First-principles data

crystal	space group	system	method	remark	volume [Å³/atom]	observed
Ni2Cu2InGa	#187	-	PBE	-	13.6	-
rutile nickel fluoride	#136	-	PBE+U	-	11.5	volume = 11.11 Å³/atom (diffraction)
TiCo6Ge3Si3	#156	-1% biaxial strain in the (0001) plane	PBE	-	12.2	-
NiFe	#187	-0.8% uniaxial strain along [1-100]	SevenNet-l3i5 (machine-learned potential)	-	11.2	unstrained NiFe (P4/mmm): volume = 11.49 Å³/atom (diffraction)
Ba2PbSnO6	#225	-	PBE	-	15.6	-
LiFe2ZnAs2	#99	+1% uniaxial strain along [001]	PBEsol	-	13.9	-
NbAl5	#182	+0.8% uniaxial strain along [0001]	PET-MAD-S 1.6 (machine-learned potential)	-	16.0	-
Zn3SSeTe	#156	-	SevenNet-0 (machine-learned potential)	-	20.1	-
ordered W0.5Mo0.5N	#187	P-6m2 order with 12% unlike pairs	PET-OMAD-S (machine-learned potential)	-	9.9	-
Mg3H4O5	#164	+2.4% uniaxial strain along [1-100]	PBE+D3(BJ)	-	8.3	-
In4PN3	#215	-	LDA	-	17.2	-
Mg3Al2O6	#160	at 4 GPa	PBEsol	-	10.3	-
BaCoGe2	#62	-	PBE	-	23.8	-
SnZnTe2	#140	-	PBEsol	-	26.1	-
Si3C	#115	+3.6% biaxial strain in the (001) plane	SevenNet-0 (machine-learned potential)	doubtful: it relaxed to a cell whose proportions differ from the given one's by over 8%	14.9	-
SrPbIr2O6	Pmn21	-	r²SCAN	-	12.4	-